TiPtAu, (001)-oriented slab, film thickness ~8 Å, plane indexed on the ordered lattice, Ag replacing the outermost Au atoms | HSE | calculated E_gap: 0.0 eV
K4PdAs2 in R-3m, No. 166 | HSE | calculated E_gap: 0.0 eV
VCu5 in P2/m, No. 10 | GGA-PBEsol | calculated E_gap: 0.0 eV
Nb8Rh in I4/mmm, No. 139 | r²SCAN+rVV10 | calculated E_gap: 0.0 eV
YNi2Sb2(100) in P4/nmm, No. 129, d_slab = 6.5 Å | HSE | calculated E_gap: 0.0 eV
Rb2Se5 in C2/m, (010) surface, 12.7 Å film | HSE12 | calculated E_gap: 1.9 eV
LaAl in Cmcm | r²SCAN | calculated E_gap: 0.0 eV [observed: band gap = 0 eV (a metal, no gap)]
Hf6TiMnPd4 in I4mm | PBEsol+DMFT (remark: not the ground state) | calculated E_gap: 0.0 eV
AgCuAlGaSe4 in Pm, No. 6 | GGA-PBEsol (remark: doubtful: the gap is so narrow that the bands may be crossed or inverted) | calculated E_gap: 0.0 eV
CaMg4Au2(001) in P42/mnm, No. 136, d_slab = 8.9 Å | vdW-DF-cx | calculated E_gap: 0.0 eV
TiNb3C2P2 in P3m1, (11-20) surface, 6.5 Å film | HSE12s | calculated E_gap: 0.0 eV
Mg2Au4AgAl(11-20) in R-3m, No. 166, d_slab = 9.1 Å | r²SCAN | calculated E_gap: 0.0 eV